DFT results

| Formula | Symmetry | Case | Theory | Remark | net magnetization [μB/atom] | experiment |
|---|---|---|---|---|---|---|
| tetragonal Co1 Mn1 Ni6 | P4/mmm, No. 123 | biaxially strained by -1.6% in the (001) plane | optB88-vdW | - | 1.07 | - |
| tetragonal Ba1 Fe2 Hf1 O6 | P4/mmm, No. 123 | same cell size and shape as BaAl₂HfO₆ | HSE | - | 1.00 | - |
| monoclinic Ag1 F11 Mn1 Ti2 | C2/m, No. 12 | - | PBE+U | - | 0.33 | - |
| orthorhombic Co1 Mn1 Ni2 | Pmmm, No. 47 | - | AM05 | - | 0.00 | - |
| rhombohedral Li1 Se2 V1 | R3̄m, No. 166 | at 6 GPa | r²SCAN | - | 0.50 | - |
| rhombohedral Co3 S2 Sn2 | R3̄m, No. 166 | - | GGA-PBE | - | 0.14 | net moment 0.129 μB/atom (roughly, at 2 K, by SQUID magnetometry, on a single crystal) |
| rhombohedral Co1 O3 Zn1 | R3̄, No. 148 | uniaxial [0001] strain of -0.5% | PW91 | - | 0.20 | - |
| MgMnSSe | Pmm2 | on the lattice of MgZnSSe | TPSS | - | 1.25 | - |
| defect chalcopyrite manganese thiogallate | - | - | GGA-PBEsol | - | 0.71 | - |
| ScBiFe2O6 | R3 | - | GGA-PBEsol | - | 0.00 | - |
| C15 ZrCo2 | Fd-3m | spins ferromagnetic | WC | - | 0.00 | - |
| trigonal Ni2 Rh1 | P3̄m1, No. 164 | - | r²SCAN | - | 0.78 | - |
| CdI2-type ferrous chloride | - | - | DFT-LDA | - | 1.33 | FeCl2 (R-3m): saturation moment per atom 1.467 μB (single crystal, in a saturating field, 4.2 K, saturation magnetisation above the metamagnetic transition) |
| trigonal Hg1 Mn1 Se1 Te1 | P3m1, No. 156 | - | PW91+U | - | 1.25 | - |
| cubic Al1 S8 V4 | F4̄3m, No. 216 | - | r²SCAN | - | 0.39 | - |
| orthorhombic Co2 Ge3 Pt4 | Amm2, No. 38 | - | LAK | - | 0.31 | - |
| CrTiCN | Cm | +3.6% uniaxial strain along [010], other dimensions held | GGA-PBE | - | 0.00 | - |
| tetragonal As4 Ba2 Co2 O1 Ti2 | I4/mmm, No. 139 | biaxially strained by -1.2% in the (001) plane | GGA-PBE | - | 0.08 | - |
| orthorhombic Hf1 O8 V3 | Pmmm, No. 47 | same cell size and shape as TiV₃O₈ | GGA-PBEsol | - | 0.25 | - |
| D03 Fe3Ga | Fm-3m | on the lattice of Fe3Si | r²SCAN | - | 1.76 | - |
| Ni2Cr2O7 | C2/m | - | PBE+U | - | 0.55 | - |
| rhombohedral Al2 As2 Co1 Fe1 | R3̄m, No. 166 | +2% (112̄0) biaxial strain, out-of-plane dimension fixed | GGA-PBE | - | 0.11 | - |
| monoclinic Co1 Fe4 Ni1 Pt2 | Cm, No. 8 | - | optB88-vdW | - | 1.67 | - |
| rhombohedral VCl₃ (vanadium(III) chloride) | R3̄, No. 148 | - | HSE | not the ground state | 0.00 | - |
| Ni12HgAl3 | P4/mmm | - | r²SCAN | - | 0.25 | - |
| FeCo2Pt | Cm | -1.5% uniaxial strain along [001] | GGA-PBE | - | 1.61 | - |
| tetragonal O6 Ru1 Sn1 Sr2 | I4/m, No. 87 | - | GGA-PBE | - | 0.20 | - |
| orthorhombic Cr1 Hf1 N1 | Cmmm, No. 65 | +3.38% shear, axes [100] and [001] | r²SCAN | - | 0.56 | - |
| MnSe | P63/mmc | +1% uniaxial strain along [0001] | r²SCAN | - | 0.00 | - |
| LaBi3Fe4O12 | Pm | - | r²SCAN | - | 0.00 | - |
| monoclinic Na1 O2 V1 | C2/m, No. 12 | - | HSE | - | 0.50 | - |
| trigonal Co1 Mo1 Ta1 | P3m1, No. 156 | - | SCAN | - | 0.74 | - |